DFT-PBEsol run on K4IClBr2 (I-4), +1.5% biaxial strain parallel to (001) finished: lattice parameter a = 7.560 angstrom, unit cell dimension c = 13.74 angstrom, theoretical density = 2.024 g/cm³, average nearest-neighbour interatomic distance = 3.102 angstrom, shortest Br–neighbor distance in the first coordination shell = 3.149 angstrom, distance from Br to its farthest first-shell neighbor = 3.181 angstrom
DFT-r2SCAN run on TiTaCu (P4/nmm) finished: lattice parameter a = 3.210 angstrom, unit cell dimension c = 9.010 angstrom, theoretical density = 10.46 g/cm³, average nearest-neighbour interatomic distance = 2.684 angstrom, shortest Cu–neighbor distance in the first coordination shell = 2.597 angstrom, distance from Cu to its farthest first-shell neighbor = 2.664 angstrom
r²SCAN+D3(BJ) run on HfTiS4 (P-3m1) finished: lattice parameter a = 3.523 angstrom, unit cell dimension c = 11.53 angstrom, theoretical density = 4.749 g/cm³, average nearest-neighbour interatomic distance = 2.479 angstrom, shortest Hf–neighbor distance in the first coordination shell = 2.513 angstrom, distance from Hf to its farthest first-shell neighbor = 2.513 angstrom
DFT-HSE06 run on α-germanium monotelluride (R3m) finished: lattice parameter a = 4.179 angstrom, unit cell dimension c = 10.94 angstrom, theoretical density = 6.028 g/cm³, average nearest-neighbour interatomic distance = 2.814 angstrom, shortest Te–neighbor distance in the first coordination shell = 2.814 angstrom, distance from Te to its farthest first-shell neighbor = 3.264 angstrom [experimental value: a = 4.165, c = 10.67 Å (rhombohedral distorted rocksalt, 309 K, hexagonal setting, neutron powder diffraction), density 6.14 g/cm³]